DFT results

When cubic As3Ga4P in P-43m, No. 215 is calculated with RPBE+D3, the computed minimum direct band gap is 0.661 eV. When As3Ga4P (alloy, F-43m) is measured, the band gap is 1.72 eV (film, photoluminescence).